Simulation summary

When Ti2GeC MAX phase (P63/mmc) is calculated with r2SCAN+rVV10, the volume is 13 Å³ per atom.
Experiment gives MnCr2S4 (Fd-3m) a volume of 18.45 Å³/atom (diffraction). When spinel manganese thiochromite (Fd-3m) is calculated with LDA, the volume is 16 Å³ per atom.
Measurements on PrAlO3 (R-3c) find a volume of 10.78 Å³/atom (diffraction). When praseodymium aluminate (PrAlO₃) (R-3c) is calculated with LAK, the volume is 11 Å³ per atom.
In the lab, Pb2NbO2(SeO3)2Cl (P21) shows a volume of 16.40 Å³/atom (293 K, diffraction). We ran vdW-DF2 on Pb₂NbO₂(SeO₃)₂Cl (P2₁) and found that its volume is 18 Å³ per atom.
As measured, TaAl3 (I4/mmm) has a volume of 15.75 Å³/atom (293 K, diffraction). When D022 tantalum trialuminide (I4/mmm) is calculated with r2SCANh, the volume is 16 Å³ per atom.
Experiment gives SrSe (Fm-3m) a volume of 30.23 Å³/atom (diffraction). We ran BLYP on NaCl-type strontium selenide and found that its volume is 33 Å³ per atom.
When scacchite (manganese chloride) is calculated with BLYP (remark: it relaxed far from the starting structure), the volume is 43 Å³ per atom.
Experiment gives AlTi4N3 (P63/mmc) a volume of 11.33 Å³/atom (diffraction). We ran r2SCAN0 on AlTi4N3 (P63/mmc) and found that its volume is 11 Å³ per atom.
We ran r²SCAN on K3NaSn3Se8 (P4/nbm) and found that its volume is 31 Å³ per atom.
We ran B3LYP on Nb₄AlC₃ MAX phase and found that its volume is 13 Å³ per atom.
When CeN (Fm-3m) is measured, the volume is 15.73 Å³/atom (diffraction). We ran r²SCAN on CeN (Fm-3m) and found that its volume is 16 Å³ per atom.
In the lab, K2Te (Fm-3m) shows a volume of 45.15 Å³/atom (diffraction). We ran r²SCAN on antifluorite potassium telluride and found that its volume is 46 Å³ per atom.
Measurements on NdFeO3 (Pnma) find a volume of 11.82 Å³/atom (293 K, diffraction). We ran PBEsol on NdFeO3 (Pnma) and found that its volume is 12 Å³ per atom.
We ran r2SCANh on A15 vanadium-gallium (Pm-3n) and found that its volume is 14 Å³ per atom.
Experiment gives TmAu3 (Pmmn) a volume of 18.83 Å³/atom (diffraction). We ran PBE0 on TmAu₃ (Pmmn) and found that its volume is 19 Å³ per atom.
Experimentally, Ba6Al4(B6O13)(B6O14)(BO3)2 (P-1) has a volume of 12.44 Å³/atom (290 K, diffraction). We ran HSE06+D3 on Ba6Al4(B6O13)(B6O14)(BO3)2 (P-1) and found that its volume is 12 Å³ per atom.
As measured, HgIn2S4 (Fd-3m) has a volume of 22.57 Å³/atom (diffraction). We ran SCAN on mercury indium sulfide thiospinel and found that its volume is 23 Å³ per atom.
Experiment gives Cs2CrO4 (Pnma) a volume of 20.71 Å³/atom (diffraction). We ran AM05 on caesium chromate (Cs₂CrO₄) (Pnma) and found that its volume is 22 Å³ per atom.
In experiments on Cd12Ge17B8O58 (P-4), the volume is 11.02 Å³/atom (293 K, diffraction). We ran revPBE+D3 on Cd12Ge17B8O58 (P-4) and found that its volume is 11 Å³ per atom.
We ran OFR2 on Heusler alloy Ru₂TiGe and found that its volume is 14 Å³ per atom.
In experiments on NaMgF3 (Pnma), the volume is 11.20 Å³/atom (175 K, diffraction). When neighborite (sodium magnesium fluoride) is calculated with HSE06+D3, the volume is 11 Å³ per atom.
When zinc tin antimonide (ZnSnSb₂) (I-42d) is calculated with PBE0, the volume is 32 Å³ per atom.
When Sr2(VO)3(SeO3)5 (Pnma) is measured, the volume is 14.57 Å³/atom (293 K, diffraction). When Sr₂(VO)₃(SeO₃)₅ (Pnma) is calculated with r2SCAN0, the volume is 14 Å³ per atom.
When BaB6 (Pm-3m) is measured, the volume is 11.11 Å³/atom (diffraction). When barium hexaboride (BaB₆) (Pm-3m) is calculated with vdW-DF-cx, the volume is 11 Å³ per atom.
In the lab, IrGe (Pnma) shows a volume of 15.37 Å³/atom (diffraction). We ran r²SCAN on IrGe (Pnma) and found that its volume is 16 Å³ per atom.
Measurements on BaBr2 (Pnma) find a volume of 33.90 Å³/atom (diffraction). When cotunnite-type barium bromide is calculated with rVV10, the volume is 34 Å³ per atom.
Experiment gives GeS2 (Fdd2) a volume of 24.82 Å³/atom (diffraction). When low-temperature germanium(IV) sulfide (Fdd2) is calculated with OFR2, the volume is 26 Å³ per atom.
We ran PBEsol on Li2PbGeS4 (I-42m) and found that its volume is 20 Å³ per atom.
Experimentally, NbPt3 (P21/m) has a volume of 15.35 Å³/atom (diffraction). We ran SCAN on beta-NbPt₃ and found that its volume is 15 Å³ per atom.
Measurements on DyNiSb (F-43m) find a volume of 20.92 Å³/atom (diffraction). When half-Heusler DyNiSb is calculated with PBE0, the volume is 21 Å³ per atom.
Measurements on RuO2 (P42/mnm) find a volume of 10.45 Å³/atom (diffraction). When modified-fluorite ruthenium(IV) oxide is calculated with BEEF-vdW, the volume is 10 Å³ per atom.
When DyVO4 (I41/amd) is measured, the volume is 13.42 Å³/atom (diffraction). We ran PBEsol, at 300 K with vibrations, on the crystal relaxed again in that on DyVO4 (I41/amd) and found that its volume is 13 Å³ per atom.